C3NbTi5 [C2/m, #12], wavelength: 633, thickness: 10 by r2SCAN meta-GGA -> colour coordinate b* 16, chroma 16, flat-surface solar absorptance 46 %, visible light transmittance of a film 10 nm thick 30 %, hyperbolic window width ΔE 0.00 eV, difference in reflectivity between polarization directions at a wavelength of 633 nm 1 points
(010)-oriented La2MgO12Sn3Sr2 surface [P1, #1] by r2SCAN meta-GGA (remark: may be polar) -> surface energy σ 1.44 J/m^2
AlCuMg2S4 [I-42m, #121] by HSE06 hybrid DFT -> calculated VBM–CBM gap 3.48 eV
HfNb5C6 [C2/m] by r2SCAN meta-GGA -> net magnetic moment μ 0.00 Bohr magnetons per atom
(31-1)-oriented BNiRh surface [C2/m, #12], spin-unpolarized by r2SCAN meta-GGA -> work function 5.17 eV
PdSi64 [P-43m, #215] by r2SCAN meta-GGA -> modulus of rigidity (G) 63 GPa, elastic modulus (E) 156 GPa
(101)-oriented MnOs surface [Pmma, #51] by r2SCAN meta-GGA -> surface energy σ 2.76 J/m^2
HgZnSeS [R3m], (11-20) surface by r2SCAN meta-GGA -> ionisation energy 5.88 eV
NiRu2Al3 [Cmmm] by r2SCAN meta-GGA -> cell volume per atom 12.8 Å³/atom
(110)-oriented CuHg2Te3 surface [Imm2, #44] by r2SCAN+rVV10 -> work function 4.89 eV
ordered Mg0.4Zn0.6Se [C2, #5] by HSE06 hybrid DFT -> cell volume per atom 24.4 Å³/atom
moganite (silicon dioxide) by r2SCAN meta-GGA -> cell volume per atom 12.6 Å³/atom; vs experiment: volume = 12.67 Å³/atom (298 K, diffraction)